Simulation summary

| formula | symmetry | system | measured | functional | result |
|---|---|---|---|---|---|
| tetragonal BaHgSe₂ | I4/mcm | - | BaHgSe2 (Pmc21): volume = 30.76 Å³/atom (153 K, diffraction) | r2SCAN+rVV10 | mean atomic volume 31.6 Å3/atom |
| orthorhombic CdZnPBr | I2₁2₁2₁ | - | - | HSE06 | calculated band-gap energy 2.27 eV |
| triclinic W₇S₃₀(001) surface | P1 | against: water | - | band alignment (HSE06, as a correction to r2SCAN+rVV10) | band-edge margin for hydrogen production at pH 7 with the HSE06 hybrid functional 0.57 eV; E(O₂/H₂O) − E_V (HSE06, pH 7) 0.75 eV; min(HER margin, OER margin) at pH = 7 (HSE06, most stable surface) 0.57 eV |
| monoclinic BiSiAsO₅ | Cc | - | - | r2SCAN | E_f -1.91 eV per atom |
| rhombohedral Mg₂Ta₂C₃ | R3̄m | - | - | LDA | calculated density 8.45 g/cm³; signed distance to the hull of all other phases (positive above) 133 meV per atom; N(E_F) 0.25 per eV per atom |
| Sc31As10S30 | P1 | - | - | r2SCAN+rVV10 | E_f -2.02 eV per atom |
| monoclinic BaSr₃HfSnO₇S | C2/m | - | - | r2SCAN | shear modulus μ 63 GPa; Young's modulus of elasticity 158 GPa |
| PbO | P42/mcm | - | PbO (phase not stated): density = 9.3 g/cm³, cohesive energy = 661.5 kJ/mol (standard enthalpy of atomisation at 298 K) | r2SCAN+rVV10 | calculated density 9.80 g/cm³; signed distance to the hull of all other phases (positive above) 116 meV per atom; cohesive energy of the solid 4.13 eV per atom |
| PbGa2S4 | Fddd | - | - | r2SCAN+rVV10 | mean atomic volume 23.0 Å3/atom |
| tetragonal NbSi | I4₁/amd | - | - | r2SCAN | calculated density 6.54 g/cm³; signed distance to the hull of all other phases (positive above) 43 meV per atom; cohesive energy of the solid 6.14 eV per atom; N(E_F) 0.39 per eV per atom |
| tetragonal Ba₆RuO₈(001) surface | I4/mmm | slab: large | - | RPBE | RPBE-calculated hydrogen adsorption energy ΔE_H* -0.43 eV; CO adsorption energy (RPBE) -0.73 eV; E_ads(H) − E_ads(CO) (RPBE) 0.30 eV |
| cubic In₃GaO₆ | Ia3̄ | - | - | HSE06 with spin-orbit coupling where it matters, at 300 K | conduction-band DOS effective mass from HSE06 0.23 mₑ |
| Nb4MoC5 | I4/m | (310) surface | - | r2SCAN | r2SCAN molecular adsorption energy of H₂O -0.58 eV |
| triclinic SrPb₆Cu₂Se₂S₆ | P1 | - | - | HSE06 | calculated band-gap energy 1.42 eV |
| GaCrSiO5 | Pnma | - | - | r2SCAN | lowest zone-centre optical mode frequency 98 cm-1 |
| cubic Ni₈H₇(100) surface | Fm3̄m | - | - | r2SCAN | E_ads(H) from r2SCAN -0.80 eV |